compound  symmetry  case  functional  remark  result  experiment
AlN  P42/mnm  -  r2SCAN meta-GGA  -  average surface energy of the equilibrium crystal shape 2.07 J/m^2; dominant facet family's share of the equilibrium crystal shape (ECS) area 56 %; flatness of the Wulff construction 1; crystal elongation from the Wulff construction 1.46; degree of sphericity of the equilibrium crystal habit 0.87; E_f of a 5 nm nanoparticle -1.406 eV atom⁻¹  -
CuGe2Ni  Pmma  -  r2SCAN meta-GGA  -  incompressibility 129 GPa  -
Ir5La2Ru  P-3m1  -  r2SCAN+rVV10  the magnetic order is undecided  net spin moment 0.1 μ_B/atom  -
ordered Mg0.625Hg0.375  P6_3/mcm  -  r2SCAN meta-GGA  -  formation enthalpy -0.2 eV atom⁻¹  formation enthalpy = -217 kJ/mol for Mg5Hg3, or -0.281 eV/atom (298 K, Knudsen effusion mass spectrometry)
InRh2Y  Fm-3m  -  r2SCAN meta-GGA  -  formation enthalpy -0.8 eV atom⁻¹  -
BaGe  Cmcm  -  r2SCAN+rVV10  -  volume per atom 32 Å3/atom  volume = 32.45 Å³/atom (diffraction)
Nb2O19P3TaTi2  P1  -  r2SCAN meta-GGA  -  formation enthalpy -2.8 eV atom⁻¹  -
AlBaLaO6Ti  P4/nmm  pH: 7  a Pourbaix diagram (r2SCAN, with tabulated energies of ions and oxides)  -  thermodynamic driving force for aqueous decomposition at pH 7 and a potential of 1.23 V 0.15 eV atom⁻¹; proportion of atoms other than O and H forming aqueous or gaseous species at 1.23 V and pH 7 50 %; volume of oxygen-bearing solid decomposition products relative to the original volume at 1.23 V and pH 7 0.7  -
Bi3CsHf9In2  P-3m1  -  r2SCAN+rVV10  -  net spin moment 0.0 μ_B/atom  -
In15O24Pb  P2  -  HSE06 hybrid DFT  -  formation enthalpy -1.6 eV atom⁻¹  -
F6NaNb  R-3  -  G0W0 with spin-orbit coupling  -  theoretical band gap 10.1 eV  -
F2ORu  Cmmm  -  r2SCAN meta-GGA  -  density 4.12 g/cm^3; E_hull (compound itself excluded from the hull) 29 meV per atom; E_coh per atom 4.35 eV atom⁻¹  -